CsRbKBi (F-43m)
functional: PBEsol+D3
formation energy: -0.4 eV per atom

NiSe$_2$ (No. 164)
functional: DFT-LDA
density of states within about 0.2 eV of the Fermi energy: 0.490 states/eV per atom
average v$_F$: 4.998 10⁵ m/s

Zr2W2C3 (Imm2), on the lattice of Ti2W2C3
functional: GGA-PBEsol
intrinsic resistivity at 300 K: 32 uOhm cm

tetragonal Pt$_2$Si
functional: PET-OMAD-S (machine-learned potential)
remark: doubtful; without LO-TO splitting
highest-frequency Γ mode without LO–TO splitting: 328 cm^-1

Cu$_3$AsSe$_3$S (No. 160), under 1 GPa pressure
functional: GGA-PBEsol
remark: without LO-TO splitting
highest-frequency Γ mode without LO–TO splitting: 317 cm^-1

Ba2AuCu (R3m), +1.2% uniaxial strain along [1-100]
functional: r²SCAN+SOC
density of states within about 0.2 eV of the Fermi energy: 0.660 states/eV per atom
average v$_F$: 3.425 10⁵ m/s

InPd (No. 166)
functional: DFT-LDA
density of states within about 0.4 eV of the Fermi energy: 0.338 states/eV per atom

Sn$_3$Fe$_6$Ti$_2$Hf (No. 71)
functional: HSE
mixing enthalpy with respect to Fm-3m TiFe$_2$Sn and Fm-3m HfFe$_2$Sn: 9.697 meV atom⁻¹

HgCdBeS$_3$ (No. 156)
functional: rMGGAC
reciprocal of the direction-averaged inverse hole effective mass: 0.543 m₀

Y2C electride (R-3m), -1.6% biaxial strain in the (0001) plane
functional: BEEF-vdW
cell volume per atom: 22 Å³/atom
experiment: unstrained Y2C (R-3m): volume = 22.71 Å³/atom (diffraction)

Mg4ZnO5 (Immm), -3% biaxial strain in the (010) plane
functional: DD-PBE0
theoretical minimum direct energy gap: 6.894 eV

Mo$_2$TiSiC$_4$ (No. 156)
functional: GGA-PBEsol
lowest zone-center optical phonon frequency (negative if imaginary): 111.7 cm^-1

YScN$_2$ (No. 164)
functional: r²SCAN
C$_{13}$: 88.88 GPa
C$_{33}$: 389.7 GPa
C$_{44}$: 139.4 GPa
Poisson's ratio (Voigt–Reuss–Hill average): 0.201
longitudinal sound velocity v$_l$ (polycrystalline): 8.518 km s⁻¹
transverse wave speed c$_T$ in a polycrystalline solid: 5.211 km s⁻¹

HgBe2ZnS2Se2 (Cmm2)
functional: GGA-PBEsol
incompressibility: 74 GPa

AlCa$_2$AsO$_6$ (No. 225)
functional: r²SCAN
remark: doubtful
reciprocal of the direction-averaged inverse hole effective mass: 0.951 m₀

hexagonal WSi$_2$, +1.6% [11-20] uniaxial strain
functional: N12
cell volume per atom: 14 Å³/atom
experiment: unstrained WSi2 (I4/mmm): volume = 13.48 Å³/atom (diffraction)

AlGa$_2$As$_3$ (No. 164), at the lattice parameters of In$_2$AlAs$_3$
functional: DFT-LDA
density of states within about 0.2 eV of the Fermi energy: 0.579 states/eV per atom

Pb$_2$Ge$_2$S$_3$Se (No. 166), at the lattice parameters of Pb$_2$Sn$_2$S$_3$Se
functional: MS2
theoretical minimum direct energy gap: 0.548 eV

Zr$_4$SeS$_3$ (No. 107)
functional: r²SCAN
D$_{calc}$: 5.980 g/cm^3
mean nearest-neighbor separation: 2.646 Å
lattice parameter a: 5.097 Å
lattice parameter c: 11.55 Å
mean nearest-neighbour (NN) distance of sulfur for a coordination number of 6: 2.718 Å
mean nearest-neighbour (NN) distance of selenium for a coordination number of 6: 2.765 Å

In$_5$PSb$_4$ (No. 82)
functional: SevenNet-0 (machine-learned potential)
shear modulus (VRH average): 12.31 GPa
E$_{VRH}$: 33.36 GPa
C$_{11}$: 52.54 GPa
C$_{12}$: 29.75 GPa
C$_{13}$: 32.04 GPa
C$_{33}$: 51.84 GPa

CaSrBa$_2$O$_4$ (No. 10)
functional: r²SCAN
remark: without LO-TO splitting
highest-frequency Γ mode without LO–TO splitting: 438 cm^-1

InPdTiZr (No. 99)
functional: mBEEF
remark: doubtful
average v$_F$: 2.956 10⁵ m/s

Al$_2$PSb (No. 156), biaxially strained by +1% in the (0001) plane
functional: PET-OMAD-S (machine-learned potential)
E$_{strained}$ − E$_{unstrained}$: 1.880 meV atom⁻¹
mean in-plane stress (negative in compression): 1.224 GPa

LaYSi$_2$ (No. 38), at the lattice parameters of CaLaSi$_2$
functional: GGA-PBEsol
intrinsic resistivity at 300 K: 45 uOhm cm